Simulation summary

Within r2SCAN, Al2PtCo3Ir2 (Pmmm) (+0.5% biaxial strain parallel to (001)) is found to have a unit-cell parameter a of 3.727 Å, a unit-cell parameter b of 3.728 Å, a unit-cell edge length c of 7.608 Å, a density ρ of 12.73 g/cm3, a mean nearest-neighbour (NN) spacing of 2.610 Å and a min. Ir–1NN distance of 2.592 Å.
Within r2SCAN, AgPd4Mo (Pmmm) (+1.2% biaxial strain parallel to (010)) is found to have a unit-cell parameter a of 2.798 Å, a unit-cell parameter b of 3.941 Å, a unit-cell edge length c of 8.399 Å, a density ρ of 11.29 g/cm3, a mean nearest-neighbour (NN) spacing of 2.709 Å and a min. Mo–1NN distance of 2.699 Å.
Within HSE06+D3, AlGaS3 (Cmc21) is found to have a unit-cell parameter a of 3.591 Å, a unit-cell parameter b of 18.73 Å, a unit-cell edge length c of 5.856 Å, a density ρ of 3.252 g/cm3, a mean nearest-neighbour (NN) spacing of 2.275 Å and a min. Al–1NN distance of 2.359 Å.
Co6Nb4Ta3 (R-3m) (-0.75% biaxial strain parallel to (0001)) was studied in r2SCAN, where its unit-cell parameter a equals 4.918 Å, its unit-cell edge length c equals 25.96 Å, its density ρ equals 11.61 g/cm3, its mean nearest-neighbour (NN) spacing equals 2.524 Å, its min. Co–1NN distance equals 2.400 Å and its first-shell Co bond distance (max.) equals 2.987 Å.
Within r2SCAN, BaZnPb2 (I4/mmm) (+1% uniaxial strain along [110]) is found to have a unit-cell parameter a of 5.217 Å, a unit-cell edge length c of 17.74 Å, a density ρ of 8.489 g/cm3, a mean nearest-neighbour (NN) spacing of 3.305 Å, a min. Ba–1NN distance of 3.279 Å and a first-shell Ba bond distance (max.) of 3.807 Å.
Au3Te6BrCl2 (P1) was studied in PBEsol, where its unit-cell parameter a equals 6.201 Å, its unit-cell parameter b equals 6.924 Å, its unit-cell edge length c equals 8.679 Å, its density ρ equals 7.375 g/cm3 and its mean nearest-neighbour (NN) spacing equals 2.716 Å.
Within PBEsol, Pd6AgAl2 (Fmmm) is found to have a unit-cell parameter a of 4.125 Å, a unit-cell parameter b of 10.27 Å, a unit-cell edge length c of 12.33 Å, a density ρ of 10.18 g/cm3 and a mean nearest-neighbour (NN) spacing of 2.601 Å.
Within r²SCAN+D3(BJ), TaSe5 (Cmcm) is found to have a unit-cell parameter a of 3.517 Å, a unit-cell parameter b of 13.45 Å, a unit-cell edge length c of 12.54 Å, a density ρ of 6.446 g/cm3, a mean nearest-neighbour (NN) spacing of 2.521 Å and a min. Se–1NN distance of 2.332 Å.
Within r2SCAN, Zn3N2 (Fmmm) is found to have a unit-cell parameter a of 4.367 Å, a unit-cell parameter b of 4.375 Å, a unit-cell edge length c of 12.22 Å, a density ρ of 6.379 g/cm3, a mean nearest-neighbour (NN) spacing of 1.962 Å and a min. Zn–1NN distance of 1.840 Å. Experiment gives Zn3N2 (cubic, Ia-3) a density of 6.4 g/cm³ (X-ray).
Within r2SCAN, Al6Ga2N4Sb3As (Cm) (ε_[010] = +1.5%, uniaxial) is found to have a unit-cell parameter a of 12.91 Å, a unit-cell parameter b of 8.346 Å, a unit-cell edge length c of 6.255 Å, a density ρ of 4.483 g/cm3, a mean nearest-neighbour (NN) spacing of 2.147 Å and a min. Sb–1NN distance of 2.701 Å.
stannite-type SnZnCu2S4 (ε_[110] = +0.75%, uniaxial) was studied in HSE06, where its unit-cell parameter a equals 5.444 Å, its unit-cell edge length c equals 10.88 Å, its density ρ equals 4.524 g/cm3, its mean nearest-neighbour (NN) spacing equals 2.341 Å, its min. S–1NN distance equals 2.324 Å and its first-shell S bond distance (max.) equals 2.420 Å. Measurements on unstrained SnZnCu2S4 (I-42m) find a = 5.433, c = 10.837 Å (powder X-ray diffraction). Measurements on unstrained SnZnCu2S4 (kesterite, I-42m) find a density of 4.54 g/cm³ (powder, measured density, not X-ray, direct density measurement).
Within r2SCAN, CdCrO6I (P-31c) (AFM, alternating (0001) planes) is found to have a unit-cell parameter a of 5.115 Å, a unit-cell edge length c of 9.651 Å, a density ρ of 5.883 g/cm3 and a mean nearest-neighbour (NN) spacing of 1.947 Å.
Within PBEsol, GaZnFe2 (I4/mmm) is found to have a unit-cell parameter a of 3.540 Å, a unit-cell edge length c of 15.71 Å, a density ρ of 8.323 g/cm3 and a mean nearest-neighbour (NN) spacing of 2.504 Å.
Mn3Ni (I4/mmm) was studied in PBEsol, where its unit-cell parameter a equals 3.500 Å, its unit-cell edge length c equals 13.85 Å, its density ρ equals 8.750 g/cm3 and its mean nearest-neighbour (NN) spacing equals 2.443 Å.
Co3Ru2Si10 (R-3m) (at 2.5 GPa) was studied in r2SCAN, where its unit-cell parameter a equals 3.745 Å, its unit-cell edge length c equals 49.11 Å, its density ρ equals 5.510 g/cm3, its mean nearest-neighbour (NN) spacing equals 2.316 Å, its min. Co–1NN distance equals 2.236 Å and its first-shell Co bond distance (max.) equals 2.310 Å.
Al4AgIrSc2 (Amm2) was studied in r2SCAN, where its unit-cell parameter a equals 6.803 Å, its unit-cell parameter b equals 4.197 Å, its unit-cell edge length c equals 9.822 Å, its density ρ equals 5.896 g/cm3 and its mean nearest-neighbour (NN) spacing equals 2.602 Å.
Within r2SCAN, Ti2AlN (P63/mmc) (+1.5% biaxial strain in the (11-20) plane) is found to have a unit-cell parameter a of 3.010 Å, a unit-cell edge length c of 13.82 Å, a density ρ of 4.236 g/cm3, a mean nearest-neighbour (NN) spacing of 2.278 Å, a min. Al–1NN distance of 2.858 Å and a first-shell Al bond distance (max.) of 3.010 Å. As measured, unstrained Ti2AlN (P63/mmc) has a = 2.99, c = 13.61 Å. As measured, unstrained Ti2AlN (hexagonal H phase, P63/mmc) has a density of 4.29 g/cm³ (calculated from lattice parameters).
Within r2SCAN, InB3N4 (Cm) is found to have a unit-cell parameter a of 6.628 Å, a unit-cell parameter b of 2.632 Å, a unit-cell edge length c of 9.629 Å, a density ρ of 4.113 g/cm3, a mean nearest-neighbour (NN) spacing of 1.539 Å and an interaxial angle β in the conventional cell of 102.3 °.
ZnAu5Ag4 (P2/m) was studied in r2SCAN, where its unit-cell parameter a equals 7.143 Å, its unit-cell parameter b equals 2.898 Å, its unit-cell edge length c equals 8.464 Å, its density ρ equals 14.41 g/cm3, its mean nearest-neighbour (NN) spacing equals 2.798 Å and its interaxial angle β in the conventional cell equals 103.1 °.
Al7Ni2Nb2Ta (Cm) (-1% biaxial strain parallel to (100)) was studied in r2SCAN, where its unit-cell parameter a equals 13.61 Å, its unit-cell parameter b equals 5.341 Å, its unit-cell edge length c equals 4.886 Å, its density ρ equals 6.310 g/cm3, its mean nearest-neighbour (NN) spacing equals 2.640 Å and its min. Al–1NN distance equals 2.594 Å.
NiTa2TiSi4 (Pmm2) (at 3 GPa) was studied in PBEsol, where its unit-cell parameter a equals 3.389 Å, its unit-cell parameter b equals 7.370 Å, its unit-cell edge length c equals 4.488 Å, its density ρ equals 8.604 g/cm3 and its mean nearest-neighbour (NN) spacing equals 2.477 Å.
Ga2Pd5Sr (Immm) (-2.4% biaxial strain parallel to (100)) was studied in r2SCAN, where its unit-cell parameter a equals 4.098 Å, its unit-cell parameter b equals 6.907 Å, its unit-cell edge length c equals 9.890 Å, its density ρ equals 9.005 g/cm3, its mean nearest-neighbour (NN) spacing equals 2.499 Å and its min. Sr–1NN distance equals 3.278 Å.
Pd3Co5 (R3m) (at 10 GPa) was studied in r2SCAN, where its unit-cell parameter a equals 2.586 Å, its unit-cell edge length c equals 49.77 Å, its density ρ equals 10.61 g/cm3, its mean nearest-neighbour (NN) spacing equals 2.497 Å, its min. Co–1NN distance equals 2.411 Å and its first-shell Co bond distance (max.) equals 2.612 Å.
Co6UGe6 (P6/mmm) (ε_[11-20] = +1.6%, uniaxial) was studied in PBEsol, where its unit-cell parameter a equals 5.027 Å, its unit-cell edge length c equals 7.785 Å, its density ρ equals 9.911 g/cm3, its mean nearest-neighbour (NN) spacing equals 2.439 Å, its min. Co–1NN distance equals 2.416 Å and its first-shell Co bond distance (max.) equals 2.658 Å.